Compound & Symmetry & System & Method & Remark & Result & measured \\
\hline
CuO (copper(II) oxide) & P4₂/mmc, No. 131 & -2.25% biaxial strain parallel to (001) & DFT (LDA) & - & density of states within about 0.2 eV of the Fermi level 0.560 states/eV per atom; mean Fermi velocity 3.034 10⁵ m/s; energy relative to the unstrained cell 7.194 meV/atom; mean in-plane stress, positive in tension -4.722 GPa & - \\
GeP & - & sheet, +2.4% biaxial strain in its plane & GLLB-SC & doubtful & electron effective mass 0.27 electron masses & - \\
CoPdSi₂ (cobalt palladium silicide) & P2₁/m, No. 11 & - & DFT-PBE & - & density 6.888 g/cm³; mean distance to the nearest neighbour 2.328 Å; lattice constant a 5.413 Å; lattice constant b 3.292 Å; lattice constant c 5.996 Å; β of the conventional cell 90.94 ° & - \\
SnSi₂Ge₃ & Imm2, No. 44 & +1% uniaxial strain parallel to [001] & HSE06@PBE & - & calculated smallest direct gap 1.168 eV & - \\
RbZn4As3 & P4/mmm & +1.5% biaxial strain in the (001) plane, other dimensions held & DFT (LDA) & - & calculated band gap 0.0 eV & unstrained RbZn4As3 (P4/mmm): band gap = 0.58 eV (polycrystal, Arrhenius fit of intrinsic resistivity above 595 K) \\
FeCoPdMn & Pmmm & - & DFT-PBE & - & magnetic moment 2.1 μB per atom & - \\
L10 PtNi & P4/mmm & - & DFT-PBE & - & calculated band gap 0.0 eV & Pt0.5Ni0.5 (alloy, disordered fcc, Fm-3m): band gap = 0 eV (a metal, no gap) \\
γ-silicon nitride & Fd-3m, No. 227 & - & revTPSS & doubtful & hole mass (harmonic mean over directions) 0.759 m_e & - \\
ferroelectric LN & - & -3% axial strain along [1-100] at fixed cross-section & AM05 & - & hole mass (harmonic mean over directions) 1.826 m_e & - \\
Ge₆TeSe₅ & Cm, No. 8 & +2.4% axial strain along [001] at fixed cross-section & DFT-PBEsol & - & mean distance to the nearest neighbour 2.670 Å; shortest distance from Te to its first shell of neighbours 2.811 Å; longest distance from Te to its first shell of neighbours 3.014 Å & - \\
Hf₂CrN₃ (hafnium chromium nitride) & P-3m1, No. 164 & - & DFT-PBE & - & magnetic moment 0.4 μB per atom & - \\
AlAs (aluminum arsenide) & F-43m, No. 216 & in the unit cell of AlP & DFT-r2SCAN & - & static dielectric constant 10 & unstrained AlAs (F-43m): static permittivity = 10.06 (300 K, derived from the measured refractive index) \\
Ga2AlN3 & P3m1 & +1.5% biaxial strain in the (0001) plane & PET-OMat-S+D3(BJ) (machine-learned potential) & - & volume 11 Å³ per atom & - \\
BiInOF₅ & C2/m, No. 12 & - & SevenNet-0 (machine-learned potential) & - & volume 15 Å³ per atom & - \\
HgPbAsBi & R3m, No. 160 & - & DFT (LDA) & - & density of states within about 0.2 eV of the Fermi level 0.495 states/eV per atom; mean Fermi velocity 4.174 10⁵ m/s & - \\
Na₆SbBi & P-6m2, No. 187 & - & DFT-PBE & - & lattice constant a 5.425 Å; lattice constant c 9.649 Å; density 3.164 g/cm³; mean distance to the nearest neighbour 3.157 Å; shortest distance from Na to its first shell of neighbours 3.132 Å; longest distance from Na to its first shell of neighbours 3.537 Å & - \\
In2SeS & P-6m2 & - & DFT-r2SCAN & - & calculated band gap 0.8 eV & - \\
InN (indium(III) nitride) & F-43m, No. 216 & - & DFT-PBEsol & - & bulk modulus 135 GPa & InN (wurtzite, P63mc): bulk modulus = 126 GPa \\
FeNiB2 & Amm2 & +1.2% biaxial strain in the (001) plane & DFT-PBE & - & longest distance from Fe to its first shell of neighbours 2.179 Å; strain normal to the (001) plane -0.862 % & - \\
intermetallic MoAg & Pm-3m, No. 221 & - & EAM (force field) & doubtful: the cell is unstable against strain in DFT & bulk modulus 218 GPa & - \\
Al₃PAsSb & Imm2, No. 44 & in the unit cell of Ga₃PAsSb & DFT-PBEsol & - & elastic Debye temperature 367.1 K & - \\
intermetallic MnRhCd₂ & Fm-3m, No. 225 & at 6 GPa & DFT-PBEsol & - & density of states within about 0.2 eV of the Fermi level 0.597 states/eV per atom; mean Fermi velocity 4.694 10⁵ m/s; spin polarisation near the Fermi level -28.12 %; largest spin moment on one atom 3.681 μB & - \\
YScO₃ (yttrium scandate) & P3m1, No. 156 & - & rSCAN & - & hole mass (harmonic mean over directions) 0.956 m_e & - \\
NbHfCN & R3m, No. 160 & - & TPSS & - & density of states within about 0.2 eV of the Fermi level 0.333 states/eV per atom; mean Fermi velocity 6.729 10⁵ m/s & - \\
ScGe2SbSe5 & P3m1 & - & GLLB-SC & - & hole mass (harmonic mean over directions) 0.553 m_e & - \\
Pt₂Si₃ (platinum silicide) & P6₃/mmc, No. 194 & +0.8% biaxial strain parallel to (0001) & DFT-PBE & - & lowest optical phonon at the zone centre (negative if imaginary) -30.74 cm⁻¹ & - \\
InGaAl₈P₁₀ (indium gallium aluminum phosphide) & Cm, No. 8 & - & r2SCAN+rVV10 & doubtful: it includes the strain energy of another functional's geometry & formation energy -0.7 eV per atom & - \\
intermetallic AgZn & P4/mmm, No. 123 & initial structure: P4/mmm & DFT-PBE & doubtful: it includes the strain energy of another functional's geometry & formation energy 0.0 eV per atom & AgZn (phase not stated): formation enthalpy = -14.2 kJ/mol (298 K) \\
Na₂ZnTaO₄ (sodium zinc tantalum oxide) & P-6m2, No. 187 & - & SevenNet-l3i5 (machine-learned potential) & - & shear modulus (Hill average) 15.04 GPa; Young's modulus (Hill average) 41.80 GPa; elastic constant C11 138.7 GPa; elastic constant C12 126.6 GPa; elastic constant C13 29.45 GPa; elastic constant C33 52.55 GPa & - \\
CoSnO₃ (cobalt metastannate) & R-3, No. 148 & - & DFT-r2SCAN & not the ground state & largest spin moment on one atom 2.678 μB & - \\
Cs₂CoZn₂O₄ (cesium cobalt zinc oxide) & C2/c, No. 15 & - & PBE+U & - & volume 18 Å³ per atom & - \\
L12 Au₃Ni & - & - & SevenNet-l3i5 (machine-learned potential) & - & bulk modulus 173 GPa & - \\